PBEsol+SOC gives substitutional Ag on the Mo site in scheelite-type barium molybdate (1/4 substitution) a M_tot per cell of 2.991 μB, a maximum atom-resolved spin moment of 0.553 μB and a max. abs. orbital moment on a single atom of 0.009 μB.

HSE12s gives an Al₄CuNiRu₂(100) slab [I4mm, tetragonal] (8.0 Å thick film) a calculated band gap Eg of 0.00 eV.

r²SCAN gives substitutional Au on the Mg site in Sn₂LaMg [I-42m, tetragonal] (1/8 substitution) a unit cell dimension a of 8.341 Å, a unit-cell edge length c of 12.56 Å, an average distance from the dopant site to its 5 nearest neighbors of 3.034 Å and a volumetric strain based on volume per atom of -0.533 %.

HSE06 predicts that substitutional Sb on the Nb site (3-fold site) in hexagonal perovskite Nb₄Ba₅O₁₅ (1/4 substitution) has a calculated largest spacing between adjacent energy levels near the Fermi level of 3.840 eV and a calculated E_LUMO − E_HOMO of 3.840 eV. In the lab, undoped Nb4Ba5O15 (P-3m1) shows a band gap of 3.91 eV (powder, diffuse reflectance onset).